Computed values

Formula & Space group & Case & measured & Method & Remark & Result \\
\hline
SiGe & P3m1 & +4.5% biaxial strain in the (0001) plane & Si0.5Ge0.5 (diamond-type random alloy, Fd-3m): highest zone-centre phonon 490 cm⁻¹ (film, 300 K, Raman scattering) & r2SCAN & without LO-TO splitting & highest zone-center phonon 397 cm-1 \\
Sr2BaSiO5 & #69 & - & - & SG4 & doubtful & hole mass (harmonic mean over directions) 1.064 m_e \\
ordered LiMg0.5Zn0.5H3 & #146 & - & - & RPA@r2SCAN & doubtful: the cell and its end members may not have kept one structure & energy of mixing from LiMgH3 and LiZnH3 in the R3c structure 28.26 meV/atom \\
CoCu8 & #139 & - & - & PET-OMat-S (machine-learned potential) & - & shear modulus (Hill average) 52.87 GPa; Young's modulus (Hill average) 141.6 GPa; elastic constant C11 235.1 GPa; elastic constant C12 76.16 GPa; elastic constant C13 129.2 GPa; elastic constant C33 183.1 GPa \\
Ba2Ag2AsBi & #187 & - & - & PBEsol & - & volume 29.4 Å³/atom \\
RuNiMo & #187 & - & - & SCAN+rVV10 & - & formation energy 0.20 eV/atom \\
ZnTi6Si & #187 & - & - & WC & doubtful: it includes the strain energy of another functional's geometry & formation energy -0.33 eV/atom \\
MgCd3Te4 & P-43m & - & - & PBEsol & - & mean lattice thermal conductivity at 300 K 4.614 W/(m K); mean lattice thermal conductivity at 300 K with a single isotope of each element 4.681 W/(m K) \\
Hg2Pb5S6Se & #44 & - & - & PBEsol & - & formation energy -0.26 eV/atom \\
Fe2SnGe & P4/mmm & - & - & r2SCAN & - & lowest optical phonon at the zone centre (negative if imaginary) 83.49 cm⁻¹ \\
Cu3Ni2 & #12 & - & - & EAM (force field) & - & shear modulus (Hill average) 69.25 GPa; Young's modulus (Hill average) 176.4 GPa; Poisson's ratio (Hill average) 0.274; longitudinal speed of sound in a polycrystal 4.987 km/s; transverse speed of sound in a polycrystal 2.784 km/s; elastic Debye temperature 409.4 K \\
ordered In0.25Ga0.75P0.75Sb0.25 & #6 & +6.75% shear strain between [010] and [100] & - & SCAN & doubtful: the gap is so narrow that the bands may be crossed or inverted & computed band gap 0.14 eV \\
2H-tungsten(IV) selenide & - & +1.8% shear strain between [11-20] and [0001] & - & MACE-MPA-0+D3(BJ) (machine-learned potential) & - & energy relative to the unstrained cell 0.369 meV/atom; shear stress 0.317 GPa \\
CsYMgSe3 & Cmcm & - & - & PBEsol & - & hole mass (harmonic mean over directions) 0.631 m_e; shear modulus (Hill average) 15.29 GPa; Young's modulus (Hill average) 37.89 GPa; highest zone-centre vibration of the computed cell 337.9 cm⁻¹; Poisson's ratio (Hill average) 0.239; longitudinal speed of sound in a polycrystal 3.191 km/s \\
BeZn3Se4 & R3m & - & - & PET-OMat-S (machine-learned potential) & - & formation energy -0.70 eV/atom \\
AgAuCaBa & #216 & - & - & PET-OMat-S (machine-learned potential) & - & longitudinal speed of sound in a polycrystal 2.538 km/s; transverse speed of sound in a polycrystal 1.044 km/s; elastic Debye temperature 113.5 K \\
InYSi2O7 & #5 & - & - & SevenNet-0+D3(BJ) (machine-learned potential) & - & formation energy -2.84 eV/atom \\
Cu3AgIr & #8 & +3.6% biaxial strain in the (001) plane, other dimensions held & - & PBEsol & - & lowest optical phonon at the zone centre (negative if imaginary) 48.53 cm⁻¹ \\
ordered Sr0.5Ca0.5AgGa & #164 & - & - & HSE12s+SOC & - & computed band gap 0.00 eV \\
WPtCd & P4/nmm & -1.5% biaxial strain in the (001) plane & - & HSE06 & - & lowest optical phonon at the zone centre (negative if imaginary) 33.10 cm⁻¹ \\
FeIn2 & Fmmm & on the lattice of FeSn2 & - & HSE06 & - & density of states within about 0.4 eV of the Fermi level 0.330 states/eV per atom; largest spin moment on one atom 2.938 μB \\
HfSc2In & #123 & - & - & WC & - & density of states within about 0.2 eV of the Fermi level 0.964 states/eV per atom; mean Fermi velocity 3.189 10⁵ m/s \\
NiBa3O4 & #167 & +1.2% uniaxial strain along [11-20] & - & rigid-ion Morse (force field) & - & lowest optical phonon at the zone centre (negative if imaginary) 40.03 cm⁻¹ \\
ordered AlSI0.5Br0.5 & #8 & +3.6% shear strain between [010] and [100] & - & PET-OMat-S+D3(BJ) (machine-learned potential) & - & lowest optical phonon at the zone centre (negative if imaginary) 37.88 cm⁻¹ \\
LiHfRhPb & F-43m & - & - & TM & - & formation energy -0.49 eV/atom \\
ordered MgSiP0.5Sb0.5As & #5 & +1.5% biaxial strain in the (001) plane & - & vdW-DF3-opt1 & - & volume 24.5 Å³/atom \\
BiZnTi & #139 & +3.6% shear strain between [110] and [001] & - & HSE06 & - & density of states within about 0.2 eV of the Fermi level 0.415 states/eV per atom; energy relative to the unstrained cell 3.702 meV/atom; shear stress 1.621 GPa \\
Be6TeO5 & #157 & - & - & LDA & - & volume 8.8 Å³/atom \\
ZnCuYCa & #216 & - & - & r2SCAN+rVV10 & - & formation energy -0.19 eV/atom \\
ordered ScSi0.5Ge0.5 & #6 & - & - & LDA & - & density of states within about 0.4 eV of the Fermi level 0.537 states/eV per atom \\
3R-WS2 & R3m & +2.4% shear strain between [11-20] and [1-100] & WS2 (P63/mmc): highest zone-centre phonon 438 cm⁻¹ (at 300 K, by infrared reflectance, on a pressed pellet) & r2SCAN+D3(BJ) & without LO-TO splitting & highest zone-center phonon 439 cm-1 \\
ordered Ga0.75Al0.25P0.75Sb0.25 & #38 & on the lattice of Ga3AlAs3Sb & - & r2SCAN & - & mean distance to the nearest neighbour 2.462 Å; mean distance from the P site to its 4 nearest neighbours 2.472 Å \\